## monoclinic BaPdO$_3$(1 0 0) surface [C2/m, #12], 19.5 Å thick film
r²SCAN results
ionization energy: 4.00 eV

## hexagonal LaBr$_3$(0001) surface, 20.0 Å thick film
HSE results
calculated band gap E$_g$: 4.64 eV
experimental value: bulk LaBr3 (P63/m): band gap = 5.9 eV

## tetragonal ScTiRh [P4/nmm, #129]
optB88-vdW results
mean density of states in a window of roughly ±0.4 eV centred on E$_F$: 1.028 states/eV per atom

## CaZnO2 [P3121]
PBEsol+D3(BJ) results
remark: doubtful: it includes the strain energy of another functional's geometry
formation energy: -2.29 eV atom⁻¹